2H-WS2 (P63/mmc), sheet, 2 layers by LAK → E_vac − E_VBM 5.54 eV [measured: WS2 (R3m): ionisation energy 5.74 eV (film, 1 layer)]
Au2O3 (gold sesquioxide) (Fdd2), (010) facet, 12.8 Å thick film by PBEsol → E_vac − E_VBM 6.54 eV